Calculated properties

AgCuGa2O4 [No. 187]
functional: r²SCAN
frequency of the lowest Γ-point optical mode (negative values denote imaginary frequencies): 44.06 cm-1

MgZnHg2S4 [No. 121]
functional: HISS
frequency of the lowest Γ-point optical mode (negative values denote imaginary frequencies): 39.66 cm-1

CsRbLi2S2 [No. 99]
functional: r²SCAN
frequency of the lowest Γ-point optical mode (negative values denote imaginary frequencies): 65.41 cm-1

rhombohedral LaAlO3 [No. 167], uniaxial strain ε = -0.8% along [0001]
functional: PBEsol
frequency of the lowest Γ-point optical mode (negative values denote imaginary frequencies): 50.62 cm-1
direction-averaged lattice contribution to the thermal conductivity at room temperature: 9.283 W/(m K)
lattice contribution to the thermal conductivity normal to the c axis at room temperature: 8.525 W/(m K)
c-axis lattice thermal conductivity at room temperature: 10.80 W/(m K)
isotropic average of the lattice thermal conductivity tensor at room temperature in the absence of isotopic disorder: 9.292 W/(m K)
lab value: unstrained LaAlO3 (R-3c): thermal conductivity 9 W/(m K) (295 K), thermal conductivity 0.32 W/(cm K), or 32 W/(m K) (single crystal, substrate at superconducting YBCO bolometer operating temperature)

Ar [Pm-3n], at 1.5 GPa
functional: LDA
frequency of the lowest Γ-point optical mode (negative values denote imaginary frequencies): 35.95 cm-1

stishovite (SiO2) [No. 136], uniaxial strain ε = -2% along [100]
functional: r²SCAN
frequency of the lowest Γ-point optical mode (negative values denote imaginary frequencies): 237.6 cm-1
direction-averaged lattice contribution to the thermal conductivity at room temperature: 96.64 W/(m K)
lattice contribution to the thermal conductivity normal to the c axis at room temperature: 78.38 W/(m K)
c-axis lattice thermal conductivity at room temperature: 133.2 W/(m K)
isotropic average of the lattice thermal conductivity tensor at room temperature in the absence of isotopic disorder: 99.12 W/(m K)
lab value: unstrained SiO2 (P42/mnm): thermal conductivity 80 W/(m K) (single crystal, 295 K, time-domain thermoreflectance)

SrPbMgO2ICl [No. 8], at the lattice parameters of SrPbCdO2ICl
functional: r²SCAN
frequency of the lowest Γ-point optical mode (negative values denote imaginary frequencies): 48.58 cm-1

rhombohedral Sb2Te3, uniaxial strain ε = -1.6% along [1-100]
functional: MACE-MPA-0+D3(BJ) (machine-learned potential)
frequency of the lowest Γ-point optical mode (negative values denote imaginary frequencies): 55.25 cm-1

Ti4TaRh3 [No. 123]
functional: r²SCAN
frequency of the lowest Γ-point optical mode (negative values denote imaginary frequencies): 66.75 cm-1

Hf4ZnN2S [No. 187]
functional: PBEsol
frequency of the lowest Γ-point optical mode (negative values denote imaginary frequencies): 65.51 cm-1
basal-plane ρe-ph at room temperature: 39.88 μΩ·cm
ρc (phonon-limited, 300 K): 46.12 μΩ·cm
electron-phonon coupling constant λ: 0.350
mean free path le of conduction electrons at room temperature: 6.138 nm

Hf2ZrTiS4Se4 [No. 12]
functional: r²SCAN+D3(BJ)
frequency of the lowest Γ-point optical mode (negative values denote imaginary frequencies): 27.34 cm-1

LiTlCl2 [No. 63]
functional: PBEsol
frequency of the lowest Γ-point optical mode (negative values denote imaginary frequencies): -30.93 cm-1
average ε∞: 3.793
orientationally averaged refractive index in the long-wavelength limit: 1.948

Sc3PtGa5 [No. 189]
functional: PBEsol
frequency of the lowest Γ-point optical mode (negative values denote imaginary frequencies): 96.85 cm-1
basal-plane ρe-ph at room temperature: 32.06 μΩ·cm
ρc (phonon-limited, 300 K): 19.46 μΩ·cm
electron-phonon coupling constant λ: 0.159
mean free path le of conduction electrons at room temperature: 12.30 nm

TaIr2Cu [No. 123]
functional: PBEsol
frequency of the lowest Γ-point optical mode (negative values denote imaginary frequencies): 95.96 cm-1
basal-plane ρe-ph at room temperature: 10.56 μΩ·cm
ρc (phonon-limited, 300 K): 13.44 μΩ·cm
electron-phonon coupling constant λ: 0.140
mean free path le of conduction electrons at room temperature: 26.59 nm

InGa2AlSb4 [No. 111]
functional: r²SCAN
frequency of the lowest Γ-point optical mode (negative values denote imaginary frequencies): 48.82 cm-1

Al2RuGa3 [No. 166]
functional: PET-OMat-S (machine-learned potential)
frequency of the lowest Γ-point optical mode (negative values denote imaginary frequencies): -82.36 cm-1

V4NiPd [No. 65], -3% biaxial strain parallel to (001)
functional: SevenNet-l3i5 (machine-learned potential)
frequency of the lowest Γ-point optical mode (negative values denote imaginary frequencies): 78.61 cm-1

LaTi2Ir3 [No. 123]
functional: SevenNet-l3i5 (machine-learned potential)
frequency of the lowest Γ-point optical mode (negative values denote imaginary frequencies): 35.97 cm-1

half-Heusler YNiBi [F-43m], at 4 GPa
functional: PBEsol
frequency of the lowest Γ-point optical mode (negative values denote imaginary frequencies): 164.1 cm-1
direction-averaged lattice contribution to the thermal conductivity at room temperature: 11.26 W/(m K)
isotropic average of the lattice thermal conductivity tensor at room temperature in the absence of isotopic disorder: 11.39 W/(m K)

Ti3MoAl2C2 [No. 156]
functional: HSE06
frequency of the lowest Γ-point optical mode (negative values denote imaginary frequencies): 97.27 cm-1

MgCa2F6 [No. 162], uniaxial strain ε = +1.5% along [0001]
functional: r²SCAN
frequency of the lowest Γ-point optical mode (negative values denote imaginary frequencies): -70.49 cm-1
average ε∞: 2.070
orientationally averaged refractive index in the long-wavelength limit: 1.439
birefringence Δn (ne − no): -0.038

HfCrPt4 [No. 47]
functional: PET-OMat-S (machine-learned potential)
remark: not the ground state
frequency of the lowest Γ-point optical mode (negative values denote imaginary frequencies): 56.87 cm-1

WInO4 [No. 14], uniaxial strain ε = -1.2% along [100]
functional: SevenNet-0 (machine-learned potential)
frequency of the lowest Γ-point optical mode (negative values denote imaginary frequencies): -316.3 cm-1

zinc-blende Si0.5Ge0.5, +1.2% biaxial strain parallel to (111)
functional: r²SCAN
frequency of the lowest Γ-point optical mode (negative values denote imaginary frequencies): 404.6 cm-1
direction-averaged lattice contribution to the thermal conductivity at room temperature: 119.2 W/(m K)
lattice contribution to the thermal conductivity normal to the c axis at room temperature: 117.9 W/(m K)
c-axis lattice thermal conductivity at room temperature: 121.9 W/(m K)
isotropic average of the lattice thermal conductivity tensor at room temperature in the absence of isotopic disorder: 181.1 W/(m K)